Task: estimate the DFT (r2SCAN) result for the (001) surface of Ta4SiSe8 [F-43m, No. 216] (thickness t = 10.3 Å).
Answer: average nearest-neighbor distance 2.436 Å, vertical distance between the film's topmost and bottommost nuclei 8.350 Å and separation of the closest pair of atoms 2.347 Å

Task: estimate the rev-vdW-DF2 result for the (100) surface of TaWN [P4/nmm] (6.1 Å film) (remark: doubtful: it includes the strain energy of another functional's geometry).
Answer: surface energy σ 3.72 J/m²

Task: estimate the DFT (r2SCAN) result for La12Y3In [P4/mmm, No. 123].
Answer: DOS within ~0.4 eV of EF 1.392 states/eV per atom

Q: What does hybrid DFT (HSE06) give for a neutral interstitial H atom in Ca2Ir3Si [R-3m, No. 166] (24-atom simulation cell, with respect to the elemental phases) (remark: doubtful: it includes the strain energy of another functional's geometry)?
A: The formation enthalpy is -0.20 eV.

Task: estimate the optB88-vdW result for the (001) surface of Ta2AlO6 [P42/mnm] (4.5 Å film) (remark: doubtful: a missing or small moment may come from starting with too little spin, or none).
Answer: workfunction 4.67 eV

Q: What does WC give for V3Ru [Cmcm, No. 63] (remark: doubtful: it includes the strain energy of another functional's geometry)?
A: The formation energy is -0.30 eV per atom.

In the lab, undoped Cu3PSe4 (Pmn21) shows a band gap of 1.35 eV (optical band gap).
Task: estimate the hybrid DFT (HSE06) result for a Sb-for-P substitution in copper selenophosphate (Cu3PSe4) [I-42m, No. 121] (1 out of 5).
Answer: calculated largest Eg near the Fermi energy 0.738 eV and calculated highest occupied to lowest unoccupied eigenvalue gap 0.738 eV

Task: estimate the vdW-DF-cx result for TiNbMo2N4 [P-6m2].
Answer: DOS within ~0.2 eV of EF 0.412 states/eV per atom

Q: What does DFT (r2SCAN) give for Pb substituting for Na in CsRbNa2S2 [P4mm] (1 in 8)?
A: The substitution energy is 2.91 eV.

Task: estimate the DFT (LDA) result for KIn2F7 [Cmmm, No. 65] (remark: doubtful: it includes the strain energy of another functional's geometry).
Answer: formation energy -2.79 eV per atom

Q: What does TM give for Au8Ag3Al2 [Cmmm, No. 65]?
A: The DOS within ~0.4 eV of EF is 0.315 states/eV per atom.

Task: estimate the optB88-vdW result for the (101) surface of Hf3Ge2 [P4/mbm, No. 127] (thickness t = 9.7 Å) (remark: doubtful: it includes the strain energy of another functional's geometry).
Answer: surface energy σ 2.23 J/m²

Q: What does r2SCAN+D3(BJ) give for LuHCl [R-3m, No. 166]?
A: The DOS within ~0.2 eV of EF is 0.133 states/eV per atom.

Q: What does HSE06+D3(BJ) give for PbZnS2 [P3m1, No. 156]?
A: The calculated largest Eg near the Fermi energy is 0.846 eV and the calculated highest occupied to lowest unoccupied eigenvalue gap is 0.846 eV.

Task: estimate the TM result for the (11-20) surface of BaIrAlO6 [P312, No. 149] (thickness t = 7.6 Å).
Answer: electron affinity 5.60 eV

Q: What does PET-OMat-S (machine-learned potential) give for a neutral Hf vacancy in Hf2Fe2Zn [P4/mbm, No. 127] (30-atom simulation cell, with respect to the elemental phases)?
A: The formation enthalpy is 2.18 eV.

Task: estimate the N12 result for a Sb-for-Se substitution (8-fold site) in zirconium diselenide (ZrSe2) [P4/nmm, No. 129] (1 out of 16) (remark: doubtful: it relaxed to a cell whose proportions differ from the given one's by over 8%).
Answer: substitution energy 1.25 eV

Q: What does DFT (r2SCAN) give for GdNi4As2 [P42/mnm, No. 136]?
A: The average volume per atom is 14.0 Å³/atom.

Task: estimate the MACE-MPA-0+D3(BJ) (machine-learned potential) result for a 2D slab of ScSiSe3 [R-3, No. 148] (4-layer).
Answer: cleavage energy Ecl 0.36 J/m²

Q: What does DFT (r2SCAN) give for an In-for-Au substitution (site 2 of 3) in BaAu12 [C2/m, No. 12] (1 out of 24)?
A: The DOS within ~0.4 eV of EF is 0.259 states/eV per atom.

Task: estimate the r2SCAN+SOC result for Pd2AgAuZn [Cmcm, No. 63].
Answer: average volume per atom 15.4 Å³/atom

Measurements on MgAl2S4 (Pnma) find an optical gap of 4.33 eV (at 13 K, by optical absorption, on a single crystal).
Task: estimate the hybrid DFT (HSE06) result for magnesium thioaluminate (MgAl2S4) [I-42m, No. 121].
Answer: calculated bandgap 4.07 eV

Task: estimate the DFT (PBEsol) result for an In-for-Si substitution in zinc silicate phase II (1 out of 4).
Answer: total spin magnetic moment of the cell 0.999 μ_B and max. atomic spin moment ms 0.116 μ_B

Q: What does optB88-vdW give for Nb4CoNi5Al2 [Amm2, No. 38]?
A: The DOS within ~0.4 eV of EF is 1.248 states/eV per atom.

Q: What does PET-OMat-S (machine-learned potential) give for the (110) surface of Sc4Pd5Ag [P4/mmm] (7.0 Å film)?
A: The surface energy σ is 1.11 J/m².

Q: What does DFT (PBEsol) give for a neutral Ga vacancy (site 2 of 4) in Ce2NiGa10 [I4/mmm, No. 139] (26-atom supercell) (remark: doubtful)?
A: The DOS within ~0.4 eV of EF is 1.592 states/eV per atom, the spin polarization around the Fermi energy is 42.69 % and the total spin magnetic moment of the cell is 2.334 μ_B.

Task: estimate the DFT (r2SCAN) result for Hf4Ta3NbN4 [I4mm].
Answer: mass density 13.81 g/cc, average nearest-neighbor distance 2.163 Å, unit-cell edge length a 4.671 Å, lattice parameter c 15.50 Å, ⟨dNN⟩ for Nb 2.171 Å and ⟨dNN⟩ for Ta 2.150 Å

Task: estimate the SOGGA result for a Ga-for-Ge substitution (site 2 of 3) in ZrNi6Ge6 [P-31m, No. 162] (1 out of 18) (remark: doubtful: it includes the strain energy of another functional's geometry).
Answer: substitution energy -0.18 eV

Task: estimate the DFT (r2SCAN) result for the (100) surface of BaCaPt [P4/nmm, No. 129] (thickness t = 11.8 Å).
Answer: workfunction 2.62 eV

Q: What does hybrid DFT (HSE06) give for the (10-10) surface of MnGe [P6/mmm] (11.6 Å film)?
A: The DOS within ~0.2 eV of EF is 0.364 states/eV per atom, the spin polarization around the Fermi energy is -11.37 % and the max. atomic spin moment ms is 3.603 μ_B.

Q: What does MACE-MPA-0 (machine-learned potential) give for NbV2S6 [P-31m] (remark: doubtful: it includes the strain energy of another functional's geometry)?
A: The formation energy is -0.86 eV per atom.

Q: What does DFT (PBEsol) give for a Ga-for-Al substitution (10-fold site) in LaAl [Cmcm, No. 63] (1 out of 16)?
A: The substitution energy is -0.46 eV.